{"compound": "orthorhombic ZrTiSiGe", "space_group": "Pmmm", "method": "PBE", "heat of formation [eV atom⁻¹]": -0.49}
{"compound": "GeSi7", "space_group": "P3m1", "method": "PET-MAD-S 1.6 (machine-learned potential)", "atomic volume [A^3/atom]": 20.5}
{"compound": "orthorhombic HfTa₃O₈", "space_group": "Cmmm", "method": "PBEsol", "heat of formation [eV atom⁻¹]": -2.69}
{"compound": "monoclinic Ge₅Si₁₁", "space_group": "Pm", "system": "+1% biaxial strain in the (010) plane", "method": "r²SCAN", "atomic volume [A^3/atom]": 21.2}
{"compound": "hexagonal CsVBr₃", "space_group": "P6₃/mmc", "system": "+3% biaxial strain in the (10-10) plane", "method": "HSE06+D3(BJ)", "remark": "not the ground state", "magnetic moment [μB per atom]": 0.60}
{"compound": "rhombohedral SnSi₄Ge₅", "space_group": "R3m", "system": "+1% biaxial strain in the (11-20) plane", "method": "MACE-MPA-0 (machine-learned potential)", "atomic volume [A^3/atom]": 23.4}
{"compound": "GeBiSbTe₄", "system": "sheet, +1% biaxial strain in its plane", "method": "PBEsol", "hole effective mass (harmonic mean over directions) [m0]": 0.414, "energy relative to the unstrained structure [meV per atom]": 1.425, "mean in-plane stress (σxx + σyy)/2 (negative in compression) [N/m]": 1.063}
{"compound": "monoclinic HfNb₃O₈", "space_group": "C2/m", "method": "LDA (VWN)", "calculated Eg [eV]": 0.00}
{"compound": "hexagonal BaAlGaO₃Cl₂", "space_group": "P6̄2c", "method": "SevenNet-0 (machine-learned potential)", "elastic modulus C44 [GPa]": 13.50, "Voigt-Reuss-Hill Poisson ratio ν_VRH": 0.257, "polycrystalline longitudinal sound velocity [km s⁻¹]": 4.273, "vt (polycrystal) [km s⁻¹]": 2.444, "θD^el [K]": 310.3}
{"compound": "rhombohedral sodium scandium tetrafluoride", "space_group": "R3̄m", "method": "r²SCAN", "calculated Eg [eV]": 6.85}
{"compound": "tetragonal ZnSn₃O₄", "space_group": "P4mm", "system": "at 1 GPa", "method": "rev-vdW-DF2", "atomic volume [A^3/atom]": 17.0}
{"compound": "hexagonal Ru₄GeSi", "space_group": "P6̄m2", "method": "PBEsol", "density of states within about 0.2 eV of the Fermi energy [states/eV per atom]": 1.329, "spin polarisation near the Fermi level [%]": -21.83, "maximum local spin moment [μ_B]": 0.479}
{"compound": "tetragonal WMoO₆", "space_group": "P4mm", "system": "+0.8% uniaxial strain along [100]", "method": "BLYP", "energy relative to the unstrained structure [meV per atom]": 0.605, "uniaxial stress σ (positive in tension) [GPa]": 1.658}
{"compound": "trigonal WMo₃S₃Se₅", "space_group": "P3m1", "method": "HSE06@PBE", "calculated Eg [eV]": 1.08}
{"compound": "Ca2ZnN2", "space_group": "I4/mmm", "method": "PBEsol", "atomic volume [A^3/atom]": 15.7, "lab value": "volume 16.26 Å³/atom (diffraction)"}
{"compound": "trigonal MgCd₅S₃Se₃", "space_group": "P3m1", "method": "PBE", "hole effective mass (harmonic mean over directions) [m0]": 0.301}
{"compound": "tetragonal TiNbO₄", "space_group": "I4̄m2", "system": "+3.6% biaxial strain in the (001) plane", "method": "LAK", "magnetic moment [μB per atom]": 0.13}
{"compound": "orthorhombic silicon diselenide", "space_group": "Ibam", "method": "GW (G₀W₀@PBEsol)", "calculated direct gap Eg,dir [eV]": 3.098}
{"compound": "tetragonal Ni₅Zn₄Ga", "space_group": "P4/m", "system": "-3.6% uniaxial strain along [001], other dimensions held", "method": "PBE", "calculated Eg [eV]": 0.00}
{"compound": "hcp lanthanum", "space_group": "P6₃/mmc", "system": "-0.8% biaxial strain in the (0001) plane", "method": "PBEsol", "density of states within about 0.2 eV of the Fermi energy [states/eV per atom]": 1.836, "average band velocity magnitude at EF [10⁵ m/s]": 3.797, "energy relative to the unstrained structure [meV per atom]": 0.628, "average of the two in-plane principal stresses (tension taken as positive) [GPa]": -0.370}
{"compound": "Ga3AlS6", "space_group": "R3", "method": "PBEsol", "θD^el [K]": 388.5}
{"compound": "Mn2AuIn", "space_group": "P4/mmm", "method": "r²SCAN", "magnetic moment [μB per atom]": 0.00}
{"compound": "triclinic Zn₄SnGeSi₂N₈", "space_group": "P1", "method": "PBEsol", "atomic volume [A^3/atom]": 11.3}
{"compound": "orthorhombic CrPbO₄", "space_group": "Cmmm", "system": "+1% biaxial strain in the (001) plane, other dimensions held", "method": "PBEsol", "calculated Eg [eV]": 0.00, "lab value": "unstrained CrPbO4 (P21/c): band gap 2.3 eV"}